Simulation summary

* KTaO3 (Pm-3m), +1% biaxial strain in the (110) plane: MACE-MPA-0 (machine-learned potential) atomic volume 13 A^3/atom [observed: unstrained KTaO3 (Pm-3m): volume = 12.69 Å³/atom (298 K, diffraction)]
* GeRhF6 (#148): PET-OMat-S (machine-learned potential) atomic volume 13 A^3/atom
* Zr4P (Pm-3m): OFR2 atomic volume 23 A^3/atom
* Zr2GeC MAX phase: PET-MAD-S 1.6 (machine-learned potential) atomic volume 17 A^3/atom